{"formula": "CuScSeS", "sg": "P3m1", "xc": "r2SCAN", "shear elastic modulus [GPa]": 33, "Young's modulus (Y) [GPa]": 88}
{"formula": "Ba2InO3I", "sg": "P4/nmm", "xc": "r2SCAN", "shear elastic modulus [GPa]": 21, "Young's modulus (Y) [GPa]": 52}
{"formula": "Ti₃InC₄", "sg": "Pm3̄m", "xc": "r2SCAN", "shear elastic modulus [GPa]": 142, "Young's modulus (Y) [GPa]": 353}
{"formula": "Ba₂GdRuO₆", "sg": "Fm3̄m", "xc": "r2SCAN", "shear elastic modulus [GPa]": 74, "Young's modulus (Y) [GPa]": 190}
{"formula": "Ca₁₄CuCdO₁₆", "sg": "Pmmm", "xc": "r²SCAN+U", "shear elastic modulus [GPa]": 76, "Young's modulus (Y) [GPa]": 188}
{"formula": "Cr₂AlB₂ MAB phase", "xc": "r2SCAN", "shear elastic modulus [GPa]": 183, "Young's modulus (Y) [GPa]": 423}
{"formula": "NaMgSb", "sg": "P4/nmm", "xc": "r2SCAN", "shear elastic modulus [GPa]": 18, "Young's modulus (Y) [GPa]": 44}
{"formula": "ilmenite sodium niobate", "xc": "r2SCAN", "shear elastic modulus [GPa]": 44, "Young's modulus (Y) [GPa]": 112}
{"formula": "ErNi₄P₂", "sg": "P4₂/mnm", "xc": "r2SCAN", "shear elastic modulus [GPa]": 85, "Young's modulus (Y) [GPa]": 222}
{"formula": "antimony telluride", "sg": "R3̄m", "xc": "LDA", "shear elastic modulus [GPa]": 28, "Young's modulus (Y) [GPa]": 69, "experiment": "shear modulus 18 GPa (polycrystal, 300 K, resonant ultrasound), Young's modulus 45 GPa (polycrystal, 300 K, resonant ultrasound)"}
{"formula": "Au₄Cd₉", "sg": "I4/mmm", "xc": "r2SCAN", "shear elastic modulus [GPa]": 16, "Young's modulus (Y) [GPa]": 44}
{"formula": "CuIn₅S₈", "sg": "P4̄2m", "xc": "r2SCAN", "shear elastic modulus [GPa]": 19, "Young's modulus (Y) [GPa]": 48}
{"formula": "CsZnScTe₃", "sg": "Cmcm", "xc": "r²SCAN+rVV10", "shear elastic modulus [GPa]": 17, "Young's modulus (Y) [GPa]": 41}
{"formula": "calcium-ferrite-type CaV₂O₄", "xc": "r2SCAN", "shear elastic modulus [GPa]": 102, "Young's modulus (Y) [GPa]": 258}
{"formula": "Zn₂CoV₂O₈", "sg": "Cmce", "xc": "r²SCAN+U", "shear elastic modulus [GPa]": 56, "Young's modulus (Y) [GPa]": 146}
{"formula": "chromium dioxide", "sg": "Pnma", "xc": "r2SCAN", "shear elastic modulus [GPa]": 67, "Young's modulus (Y) [GPa]": 172}